First-principles data

Task: estimate the WC result for the magnesium tin selenide Mg2SnSe4 (space group #121).
Answer: mean electron mass 0.22 electron masses

Task: estimate the DFT-r2SCAN result for the bismuth sulfide BiS (space group #164) ([1-100], [0001] shear strain component = +2.4%) (remark: doubtful).
Answer: density of states within about 0.4 eV of the Fermi level 0.136 states/eV per atom

Task: estimate the DFT-PBEsol result for BaSrCrNbO6 (space group #216) (ferromagnetic (001) planes stacked antiferromagnetically).
Answer: volume 12 Å³ per atom

Q: What does PET-OMat-S (machine-learned potential) give for the cobalt zinc gallium nitride Co4ZnGaN2 (space group #187)?
A: The elastic constant C44 is 71.89 GPa, the Poisson's ratio (Hill average) is 0.340, the longitudinal speed of sound in a polycrystal is 5.870 km/s, the transverse speed of sound in a polycrystal is 2.892 km/s and the elastic Debye temperature is 442.9 K.

Task: estimate the DFT-r2SCAN result for Si5Sn (space group #65) (remark: doubtful: it includes the strain energy of another functional's geometry).
Answer: energy of formation 0.7 eV per atom

Task: estimate the DFT-HSE06 result for the sodium gold zirconium telluride NaAu3ZrTe4 (space group #215).
Answer: computed band gap 1.4 eV

Task: estimate the DFT-PBEsol result for the Mg-Ti-Cd-Ga compound MgTiCdGa (space group #47) ((010) plane strained biaxially by -1.5%).
Answer: volume 17 Å³ per atom

Task: estimate the vdW-DF-cx result for the Sc-Ir-Rh-Pb compound Sc3IrRhPb (space group #139) (I4/mmm-type order, 100% pairs of dissimilar atoms) (remark: doubtful: it includes the strain energy of another functional's geometry).
Answer: energy of formation -0.8 eV per atom

Task: estimate the DFT-HSE06 result for BaO6Br2 (space group #15).
Answer: volume 19 Å³ per atom
When it is measured, the volume is 17.99 Å³/atom (diffraction).

Task: estimate the DFT-PBEsol result for PtLi (space group Pmmn).
Answer: energy of formation -0.4 eV per atom

Q: What does DFT-HSE06 give for TiSiC2 (space group P-4m2)?
A: The computed smallest direct gap is 1.640 eV and the hole mass (harmonic mean over directions) is 1.260 m_e.

Q: What does DFT-r2SCAN give for Cu2MnSiSSe3 (space group #8)?
A: The density is 4.787 g/cm³, the mean distance to the nearest neighbour is 2.273 Å, the lattice constant a is 7.860 Å, the lattice constant b is 7.882 Å, the lattice constant c is 6.623 Å and the β of the conventional cell is 125.9 °.